Calculated properties

- germanium (P41212, no. 92): DFT-r2SCAN net magnetization 0.00 μ_B/atom
- TaHf3Sc8N12 (P63/mmc, no. 194): DFT-r2SCAN G-modulus 184 GPa, E 439 GPa
- Al2BeSe4 (P-42m, no. 111): r²SCAN+rVV10 mass density 4.09 g/cm^3, ΔE vs. competing phases 10 meV atom⁻¹, cohesive energy 4.15 eV per atom
- CrInS3 (R-3, no. 148): DFT-HSE06 calculated VBM–CBM gap 2.18 eV
- Be2B2O5 (Pbcn, no. 60): DFT-r2SCAN mass density 3.10 g/cm^3, ΔE vs. competing phases 72 meV atom⁻¹, cohesive energy 6.49 eV per atom
- Al9Ga6Mg3Ho2 (R-3m, no. 166): DFT-r2SCAN formation energy from the elements -0.20 eV per atom
- Ga5LuNd2O12 (I41/acd, no. 142): DFT-r2SCAN mass density 6.95 g/cm^3, ΔE vs. competing phases 5 meV atom⁻¹
- V3Mg3SrTlO12 (C2/c, no. 15): DFT-r2SCAN bulk elastic modulus 103 GPa
- divanadium pentoxide (C2, no. 5): DFT-HSE06 calculated VBM–CBM gap 2.41 eV; vs expt.: V2O5 (orthorhombic layered (Pmmn)): optical gap = 2.3 eV (single crystal, 300 K, transmission EELS)
- Ba2C12HF (P-6m2, no. 187): DFT-r2SCAN net magnetization 0.00 μ_B/atom
- Al4AsP3(010) surface (Amm2, no. 38): r²SCAN+rVV10 surface formation energy 1.11 J m-2
- Al2SiSeS4 (Imm2, no. 44): DFT-r2SCAN mass density 2.63 g/cm^3, ΔE vs. competing phases 35 meV atom⁻¹, cohesive energy 4.26 eV per atom
- osmium sesquisilicide (Pbcn, no. 60): DFT-r2SCAN net magnetization 0.00 μ_B/atom
- MAX-phase GaTa2C: DFT-r2SCAN net magnetization 0.00 μ_B/atom
- Os2RuHf3 (Cmcm, no. 63): DFT-r2SCAN volume per atom 17.6 Å3/atom
- disilicon trioxide (P6322, no. 182): DFT-r2SCAN mass density 2.27 g/cm^3, cohesive energy 6.16 eV per atom
- Rb4Sr3BiC4O12SF3 (Pmm2, no. 25): rev-vdW-DF2 mass density 3.90 g/cm^3, ΔE vs. competing phases 27 meV atom⁻¹
- MgZnSe2 (P-4m2), temperature: 300: Boltzmann equation in PET-MAD, on a structure that the potential relaxed and DFT didn't average phonon thermal conductivity at room temperature from Boltzmann transport with an ML potential 13.63 W/m-K, phonon thermal conductivity in the direction of highest conductivity at room temperature from Boltzmann transport calculations with an ML potential 15.18 W/m-K, min. principal κ_L (300 K, BTE, MLIP) 10.54 W/m-K, ratio of κ_L along the most conductive direction to that along the least conductive at room temperature (Boltzmann transport, ML interatomic potential) 1.44, κ_L,avg (300 K, isotopically pure, BTE, MLIP) 14.52 W/m-K, avg. phonon linewidth/frequency (300 K, BTE, ML potential) 0.74 %
- CaSiB2O6 (R-3, no. 148): DFT-r2SCAN volume per atom 9.4 Å3/atom
- PdAsP (Cc): DFT-r2SCAN bulk elastic modulus 103 GPa
- ZnHg2MgTe4 (I-42m, no. 121): DFT-HSE06 calculated direct band gap 1.21 eV
- C40 VSi2 (P6422), (11-20) surface: DFT-r2SCAN surface formation energy 2.22 J m-2
- Re3Ru2OsB9 (P3m1): DFT-HSE06 calculated VBM–CBM gap 0.00 eV
- Ti4In2CN (P-3m1), (10-10) surface: DFT-PBEsol WF 4.01 eV